DFT-PBEsol run on ZrCrAlC (P-6m2), (11-20) surface, 6.1 Å film finished: calculated E_gap = 0.00 eV
optB86b-vdW run on MgPt2In, (100) film, about 8 Å thick ({110} on the underlying tetragonal axes) finished: calculated E_gap = 0.00 eV
HSEsol run on Ba2GaSn6(110) surface (Fm-3m, no. 225), 14.4 Å slab finished: calculated E_gap = 0.00 eV
HSE12 run on MnAl2Ge (Cmcm, no. 63) finished: calculated E_gap = 0.00 eV
hybrid DFT (HSE06) run on Ba2Ir3O8(110) surface (C2/m, no. 12), 11.1 Å slab finished: calculated E_gap = 0.48 eV
HISS+SOC run on YScTe3 (P21/m), (010) surface, 8.4 Å film finished: calculated E_gap = 1.79 eV
hybrid DFT (HSE06) run on HfAgZn(100) surface (P4/nmm, no. 129), 7.8 Å slab finished: calculated E_gap = 0.00 eV
DFT (r2SCAN) run on Ti2MoCu (Fm-3m) finished: calculated E_gap = 0.00 eV
DFT (r2SCAN) run on NbW2Ge2Si4 (I4mm) finished: calculated E_gap = 0.00 eV
hybrid DFT (HSE06) run on In3Ga2PSb4 (Imm2, no. 44) (remark: doubtful) finished: calculated E_gap = 0.24 eV
MS1 run on potassium hexahydridosilicate(11-20) surface (P-3m1, no. 164), 10.6 Å slab finished: calculated E_gap = 2.16 eV
HSE03 run on In2GaP2As(010) surface (Cm, no. 8), 4.1 Å slab finished: calculated E_gap = 2.25 eV
r²SCAN+D3(BJ)-ATM run on orthorhombic lanthanum titanium trioxide(100) surface, 11.2 Å slab finished: calculated E_gap = 0.00 eV [experimental value: bulk LaTiO3 (Pnma): band gap 0.2 eV (300 K, optical conductivity)]
HSEsol run on CaSn2S3 (I4/mmm), (110) surface, 5.7 Å film finished: calculated E_gap = 2.20 eV
HISS+SOC run on MgHfBi(100) surface (P4/nmm, no. 129), 4.3 Å slab finished: calculated E_gap = 0.00 eV
r²SCAN+D3(BJ) run on Ti3Se3S2Te (Cm, no. 8) finished: calculated E_gap = 0.00 eV
HISS run on Nb2Sn3S7Se3 (Cm, no. 8), 2D sheet, 1 monolayer finished: calculated E_gap = 0.54 eV
DFT-PBEsol run on SrHOCl (P6_3mc, no. 186) finished: calculated E_gap = 4.99 eV
HSEsol run on Nb3TaC3 (Cmcm, no. 63) finished: calculated E_gap = 0.00 eV
hybrid DFT (HSE06) run on Pb5CdS6 (C2/m, no. 12) finished: calculated E_gap = 1.34 eV
HSE12 run on Nb4ZnSi (P4/mcc) finished: calculated E_gap = 0.00 eV
HISS run on Mg2CdZnO4(010) surface (Cm, no. 8), 8.3 Å slab finished: calculated E_gap = 3.91 eV
DFT (r2SCAN) run on Fe2Ir(001) surface (Cmcm, no. 63), 8.0 Å slab (remark: not the ground state) finished: calculated E_gap = 0.00 eV
hybrid DFT (HSE06) run on NiPt(001) surface (I4_1/amd, no. 141), 9.5 Å slab finished: calculated E_gap = 0.00 eV [experimental value: bulk Pt0.5Ni0.5 (alloy, disordered fcc, Fm-3m): band gap 0 eV (a metal, no gap)]